Simulation summary

formula	symmetry	system	method	remark	result	observed
cubic Ca3In intermetallic	Fm-3m	under biaxial strain of +1% in the (001) plane	MACE-MPA-0 (machine-learned potential)	-	volume 32.1 Å³/atom	-
Pt8GeSi7	Cm	-	MACE-MPA-0 (machine-learned potential)	-	energy of formation -0.66 eV/atom	-
wurtzite BAs	P63mc	+2% biaxial strain in the (0001) plane	PBE	-	lattice constant a 3.457 Å; lattice constant c 5.595 Å; density 4.917 g/cm³; mean distance to the nearest neighbour 2.104 Å; shortest distance from B to its first shell of neighbours 2.104 Å; longest distance from B to its first shell of neighbours 2.113 Å	unstrained BAs (zincblende, F-43m): density = 5.22 g/cm³ (300 K)
rhombohedral Rb2Ni3PbF12 (rubidium nickel lead fluoride)	R-3m	-	r2SCAN	-	largest spin moment on one atom 1.750 μB	-
monoclinic SnGe4Si	C2	-	SevenNet-l3i5 (machine-learned potential)	-	volume 22.8 Å³/atom	-
La3Y3TaNbS14	P1	-	HSE06@PBE	-	computed smallest direct gap 2.153 eV	-
monoclinic ordered Hf0.5Zr0.5GeSi	C2	-	rSCAN	doubtful: it includes the strain energy of another functional's geometry	energy of formation -0.49 eV/atom	-
monoclinic Sn2ZnGeO4	Cm	-	rev-vdW-DF2	-	mean electron mass 0.46 m_e	-
tetragonal Ni2CuAl2 intermetallic	I4/mmm	-	PBE	-	density of states within about 0.2 eV of the Fermi level 0.416 states/eV per atom	-
TiCo	P-6m2	-	LDA	-	density of states within about 0.2 eV of the Fermi level 1.346 states/eV per atom; mean Fermi velocity 2.253 10⁵ m/s	-
tetragonal ZrGeO4 (zirconium orthogermanate)	P-4m2	at a pressure of 3 GPa	PBEsol	-	mean electron mass 0.26 m_e	-
orthorhombic ordered Al2Te0.5Se0.5P	Fmm2	at a pressure of 1.5 GPa	LDA	-	volume 19.9 Å³/atom	-
tetragonal ZrTaGe2 (zirconium tantalum germanide)	P4/mmm	-	MACE-MPA-0 (machine-learned potential)	without LO-TO splitting	top optical phonon 244 cm-1	-
tetragonal ordered Mg0.5Zn0.5O	P4/mmm	uniaxial strain ∥ [100]: -3%	PBEsol	-	volume 9.4 Å³/atom	-
AlN (aluminium nitride)	-	-	SevenNet-l3i5+D3(BJ) (machine-learned potential)	-	volume 10.4 Å³/atom	volume = 10.43 Å³/atom (diffraction)
CaCd2P2	P-3m1	-1.6% uniaxial strain along [11-20]	PBEsol	doubtful	static permittivity 21.7	-
orthorhombic ordered Hf0.25Zr0.75O2	Pmm2	under biaxial strain of +1.6% in the (100) plane	r2SCAN	-	computed band gap 4.67 eV	-
24R-carborundum	R3m	-	PBEsol	-	lattice constant a 3.081 Å; lattice constant c 60.44 Å; density 3.216 g/cm³; mean distance to the nearest neighbour 1.887 Å; shortest distance from Si to its first shell of neighbours 1.886 Å; longest distance from Si to its first shell of neighbours 1.894 Å	a = 3.08, c = 52.89 Å (21R); SiC (α (mainly 6H), P63mc): density = 3216 kg/m³ (ceramic, hot-pressed, Al-based sintering aid)
cubic ordered BaZr0.5Ti0.5O3	Fm-3m	-	optB88-vdW	doubtful: it includes the strain energy of another functional's geometry	energy of formation -3.73 eV/atom	-
PrPd2Sb2	I4/mmm	on the lattice of PrNi2Sb2	PBE	-	net moment 0.46 μB/atom	-
ReSTe	-	two-dimensional (2D) nanosheet	r2SCAN	-	density of states within about 0.2 eV of the Fermi level 0.922 states/eV per atom	-
CaMnTe2	C2/m	-1.5% uniaxial strain along [010]	SevenNet-l3i5 (machine-learned potential)	-	energy relative to the unstrained cell 1.053 meV/atom; uniaxial stress, positive in tension -0.783 GPa	-
rhombohedral PbAs2S2Te2	R3m	-	LDA	without LO-TO splitting	top optical phonon 230 cm-1	-
Y2Al2GeSi	Amm2	at 8 GPa	PBEsol	-	computed band gap 0.00 eV	-
cubic ordered Sn0.125Ge0.875	P-43m	-	GFN1-xTB (tight binding)	without LO-TO splitting	top optical phonon 230 cm-1	Sn0.125Ge0.875 (alloy, diamond cubic, biaxially strained, Fd-3m): highest zone-centre phonon = 295 cm⁻¹ (film, 125 K, Raman spectroscopy)
rhombohedral Sc2BiAlO6 (scandium bismuth aluminum oxide)	R3	-	PBEsol	-	hole mass (harmonic mean over directions) 2.877 m_e	-
trigonal AgLaOSe	P3m1	-	MACE-MPA-0 (machine-learned potential)	doubtful	lowest optical phonon at the zone centre (negative if imaginary) 21.55 cm⁻¹	-
AgInH2O2	Amm2	-	rev-vdW-DF2	-	volume 11.7 Å³/atom	-
hexagonal TlPb2 intermetallic	P6/mmm	-	MACE-MPA-0 (machine-learned potential)	-	volume 32.1 Å³/atom	-
CoNi7Al8	Pmmm	-	EAM (force field)	-	bulk modulus 162 GPa	-
trigonal ordered Sc0.25In0.25Al0.5N	P3m1	-	MACE-MPA-0+D3(BJ) (machine-learned potential)	-	lowest optical phonon at the zone centre (negative if imaginary) 48.37 cm⁻¹	-
trigonal Y2Ge2Te5	P-3m1	-	rVV10	-	energy of formation -0.77 eV/atom	-